Q: What does GGA-PBEsol give for AlIn₃PAs₂Sb (Amm2)?
A: The volume is 22.2 Å³ per atom.

Q: What does MACE-MPA-0 (machine-learned potential) give for gallium niobate (C2/m)?
A: The volume is 13.0 Å³ per atom.
In the lab, GaNbO4 (C2) shows a volume of 12.59 Å³/atom (diffraction).

Task: estimate the GGA-PBEsol result for MnFeCo₆Si₈ (R3).
Answer: volume 10.7 Å³ per atom

Task: estimate the GFN1-xTB (tight binding) result for SnSi₃ (P3m1).
Answer: volume 24.1 Å³ per atom

Q: What does GGA-PBE give for CuPt-ordered Ga2PAs (R3m)?
A: The volume is 22.6 Å³ per atom.

Task: estimate the GGA-PBE result for Cd4TeSe3 (P-43m).
Answer: volume 31.4 Å³ per atom

Task: estimate the non-SCC DFTB (tight binding) result for low quartz (silica).
Answer: volume 12.3 Å³ per atom
As measured, it has a volume of 13.03 Å³/atom (diffraction).

Task: estimate the r2SCAN meta-GGA result for Zr2Hf4C5N (C2).
Answer: volume 12.5 Å³ per atom